DFT results

Q: What does r²SCAN0 give for HfGeF6 in Fm-3m?
A: The calculated electronic band gap is 7.28 eV.

Q: What does evGW0 give for NbClF<sub>3</sub> in C2/m?
A: The calculated electronic band gap is 4.11 eV.

Q: What does hybrid DFT (HSE06) give for NaAlS2 in R-3m?
A: The calculated electronic band gap is 3.57 eV.

Q: What does hybrid DFT (HSE06) give for LiSrAs in P63/mmc?
A: The calculated electronic band gap is 1.86 eV.

Task: estimate the r²SCAN+rVV10 result for NbRhSn in F-43m.
Answer: calculated electronic band gap 0.88 eV

Q: What does hybrid DFT (HSE06) give for LaSeS in C2/m?
A: The calculated electronic band gap is 2.24 eV.

Task: estimate the hybrid DFT (HSE06) result for thallium bismuth diselenide in R-3m.
Answer: calculated electronic band gap 0.65 eV

Q: What does DFT (r2SCAN) give for LuB3O6 in R3?
A: The calculated electronic band gap is 5.88 eV.

Task: estimate the GW (G0W0@r²SCAN) result for α-anhydrous beryllium sulfate (start: r²SCAN).
Answer: calculated electronic band gap 11.08 eV

Task: estimate the hybrid DFT (HSE06) result for GaGeTe in P-3m1.
Answer: calculated electronic band gap 0.89 eV

In experiments on GaPO4 (P3121), the band gap is 7.1 eV.
Q: What does hybrid DFT (HSE06) give for GaPO4 in C2221?
A: The calculated electronic band gap is 6.62 eV.

Q: What does DFT (r2SCAN) give for BaMgBeP2 in P3m1?
A: The calculated electronic band gap is 1.17 eV.